Fe2TiO5 (Cc) by r2SCAN+U => cell volume per atom 10.5 Å3/atom [lab value: Fe2TiO5 (C2/c): volume = 10.43 Å³/atom (diffraction)]